{"compound": "orthorhombic BaEr2Se4", "space_group": "Pnma, orthorhombic", "method": "r²SCAN+rVV10", "modulus of elasticity in shear [GPa]": 32.3, "Young modulus [GPa]": 82.1, "negative ratio of transverse to axial strain": 0.27, "volumetric mass density [g/cm3]": 6.68, "modulus of hydrostatic compression [GPa]": 59.3, "elastic anisotropy index Aᵁ": 0.09, "measured": "density = 6.48 g/cm³ (CaFe2O4 type, pycnometric)"}
{"compound": "cubic Na6VH8", "space_group": "Fm-3m, cubic", "method": "r²SCAN", "modulus of elasticity in shear [GPa]": 20.1, "Young modulus [GPa]": 48.4, "negative ratio of transverse to axial strain": 0.20, "volumetric mass density [g/cm3]": 1.62, "modulus of hydrostatic compression [GPa]": 27.2, "elastic anisotropy index Aᵁ": 0.04}
{"compound": "monoclinic InSb2Se", "space_group": "Cm, monoclinic", "method": "r²SCAN+rVV10", "modulus of elasticity in shear [GPa]": 17.8, "Young modulus [GPa]": 45.2, "negative ratio of transverse to axial strain": 0.27, "volumetric mass density [g/cm3]": 6.34, "modulus of hydrostatic compression [GPa]": 27.8, "elastic anisotropy index Aᵁ": 1.8}
{"compound": "tetragonal Ta5Cu4Ge4", "space_group": "I4/m, tetragonal", "method": "r²SCAN", "modulus of elasticity in shear [GPa]": 92.7, "Young modulus [GPa]": 240, "negative ratio of transverse to axial strain": 0.30, "volumetric mass density [g/cm3]": 12.5, "modulus of hydrostatic compression [GPa]": 195, "elastic anisotropy index Aᵁ": 0.25}
{"compound": "tetragonal Mn2ZrF8", "space_group": "I-4, tetragonal", "method": "r²SCAN+U", "modulus of elasticity in shear [GPa]": 36.9, "Young modulus [GPa]": 97.3, "negative ratio of transverse to axial strain": 0.32, "volumetric mass density [g/cm3]": 4.32, "modulus of hydrostatic compression [GPa]": 88.4, "elastic anisotropy index Aᵁ": 0.43}
{"compound": "monoclinic KAsOF4", "space_group": "P21/c, monoclinic", "method": "r²SCAN", "modulus of elasticity in shear [GPa]": 10.9, "Young modulus [GPa]": 27.4, "negative ratio of transverse to axial strain": 0.25, "volumetric mass density [g/cm3]": 3.45, "modulus of hydrostatic compression [GPa]": 16.3, "elastic anisotropy index Aᵁ": 1.8}
{"compound": "Sr2CaRh4Sb3", "space_group": "P-4m2", "method": "r²SCAN", "modulus of elasticity in shear [GPa]": 29.8, "Young modulus [GPa]": 80.6, "negative ratio of transverse to axial strain": 0.35, "volumetric mass density [g/cm3]": 7.37, "modulus of hydrostatic compression [GPa]": 91.4, "elastic anisotropy index Aᵁ": 0.17}
{"compound": "trigonal ScPd3In2", "space_group": "P-3m1, trigonal", "method": "r²SCAN", "modulus of elasticity in shear [GPa]": 36.8, "Young modulus [GPa]": 101, "negative ratio of transverse to axial strain": 0.37, "volumetric mass density [g/cm3]": 9.43, "modulus of hydrostatic compression [GPa]": 132, "elastic anisotropy index Aᵁ": 2.6}
{"compound": "hexagonal CeAuSn", "space_group": "P63mc, hexagonal", "method": "r²SCAN", "modulus of elasticity in shear [GPa]": 42.3, "Young modulus [GPa]": 107, "negative ratio of transverse to axial strain": 0.27, "volumetric mass density [g/cm3]": 9.92, "modulus of hydrostatic compression [GPa]": 73.5, "elastic anisotropy index Aᵁ": 0.39}
{"compound": "trigonal MnPdIrO6", "space_group": "P-31c, trigonal", "method": "r²SCAN+U", "modulus of elasticity in shear [GPa]": 59.6, "Young modulus [GPa]": 151, "negative ratio of transverse to axial strain": 0.27, "volumetric mass density [g/cm3]": 7.65, "modulus of hydrostatic compression [GPa]": 99.3, "elastic anisotropy index Aᵁ": 1.4}
{"compound": "brannerite-type ZnV2O6", "space_group": "C2/m", "method": "r²SCAN", "modulus of elasticity in shear [GPa]": 37.5, "Young modulus [GPa]": 93.2, "negative ratio of transverse to axial strain": 0.24, "volumetric mass density [g/cm3]": 4.36, "modulus of hydrostatic compression [GPa]": 28.2, "elastic anisotropy index Aᵁ": 5.7, "measured": "bulk modulus = 129 GPa (monoclinic ambient phase, 300 K, high-pressure synchrotron powder XRD); ZnV2O6 (C2): density = 4350 kg/m³, or 4.35 g/cm³"}
{"compound": "ZrCuSiP", "space_group": "P4/nmm", "method": "r²SCAN", "modulus of elasticity in shear [GPa]": 96.4, "Young modulus [GPa]": 237, "negative ratio of transverse to axial strain": 0.23, "volumetric mass density [g/cm3]": 5.83, "modulus of hydrostatic compression [GPa]": 145, "elastic anisotropy index Aᵁ": 0.13}
{"compound": "tetragonal CuMnFeS4", "space_group": "P4122, tetragonal", "method": "r²SCAN", "modulus of elasticity in shear [GPa]": 39.3, "Young modulus [GPa]": 102, "negative ratio of transverse to axial strain": 0.30, "volumetric mass density [g/cm3]": 4.21, "modulus of hydrostatic compression [GPa]": 86.9, "elastic anisotropy index Aᵁ": 0.15}
{"compound": "tetragonal Sc2Ni2Pd", "space_group": "P4/mbm, tetragonal", "method": "r²SCAN", "modulus of elasticity in shear [GPa]": 35.7, "Young modulus [GPa]": 97.7, "negative ratio of transverse to axial strain": 0.37, "volumetric mass density [g/cm3]": 6.68, "modulus of hydrostatic compression [GPa]": 123, "elastic anisotropy index Aᵁ": 0.48}
{"compound": "Y3Rh5Si2", "space_group": "P4/mbm", "method": "r²SCAN", "modulus of elasticity in shear [GPa]": 68.3, "Young modulus [GPa]": 177, "negative ratio of transverse to axial strain": 0.29, "volumetric mass density [g/cm3]": 7.98, "modulus of hydrostatic compression [GPa]": 141, "elastic anisotropy index Aᵁ": 0.05}
{"compound": "monoclinic Hf2FeGe2", "space_group": "C2/m, monoclinic", "method": "r²SCAN", "modulus of elasticity in shear [GPa]": 80.2, "Young modulus [GPa]": 203, "negative ratio of transverse to axial strain": 0.27, "volumetric mass density [g/cm3]": 11.1, "modulus of hydrostatic compression [GPa]": 146, "elastic anisotropy index Aᵁ": 0.49}